First-principles data

orthorhombic ordered Ga$_{0.75}$Al$_{0.25}$P$_{0.75}$Sb$_{0.25}$ [Amm2, #38] by LDA → bulk modulus 76 GPa
monoclinic Al$_2$RuFeO$_6$ [C2/m, #12] by PBEsol → theoretical band gap 0.00 eV
trigonal ordered WS$_{1.75}$Te$_{0.25}$ [P3m1, #156], +1.5% uniaxial strain along [11-20] by GFN1-xTB (tight binding) → theoretical band gap 0.74 eV
tetragonal KLaHf$_2$Se$_6$ [P4/mmm, #123] by PBEsol → energy of formation -1.34 eV/atom
trigonal AlScO$_3$ [P3m1, #156] by rSCAN → mean electron mass 0.47 m_e
zabuyelite (Li$_2$CO$_3$), +0.8% biaxial strain in the (001) plane by HSE06@PBE → theoretical smallest direct gap 7.294 eV; vs observed: unstrained Li2CO3 (C2/c): optical gap 7.5 eV (roughly, between 7.1 and 7.6 eV by the onset's assumed shape, at 295 K, by reflection electron energy loss spectroscopy)
BeCdZn6S8 [P-42m] by PBE → volume 20.0 Å³/atom
cubic VNiSi [F-43m, #216] by LDA → energy of formation -0.38 eV/atom
Ag3AuCu2Sn2 [Amm2], at 10 GPa by PBEsol → lattice constant a 4.508 Å, lattice constant b 5.743 Å, lattice constant c 9.702 Å, density 11.70 g/cm³, mean distance to the nearest neighbour 2.734 Å, shortest distance from Ag to its first shell of neighbours 2.735 Å
InBN2 [P-4m2] by PBE → lowest optical phonon at the zone centre (negative if imaginary) 242.3 cm⁻¹
orthorhombic ordered W$_{0.5}$Mo$_{1.5}$AgPt [Pmm2, #25] by PBE → theoretical band gap 0.00 eV
LaYGa2O6 [Fm-3m] by PBEsol → volume 11.2 Å³/atom
tetragonal NbF$_5$ [I4/m, #87], on the lattice of BiF5 by HSE06@PBE → theoretical band gap 7.10 eV
LiF, +0.8% uniaxial strain along [001] by HSE06@PBE → theoretical band gap 11.42 eV; vs observed: unstrained LiF (rock salt, Fm-3m): band gap 13.7 eV (mostly low-temperature values)
monoclinic FeCrSi$_2$ [P2$_1$, #4], +1.5% uniaxial strain along [100] by PBE → density of states within about 0.2 eV of the Fermi level 0.765 states/eV per atom, spin polarisation near the Fermi level -19.60 %, largest spin moment on one atom 0.696 μB
cubic BaZrO3 [Pm-3m], -2.4% uniaxial strain along [111] by rigid-ion Morse (force field) → energy relative to the unstrained cell 5.825 meV/atom, uniaxial stress, positive in tension -5.232 GPa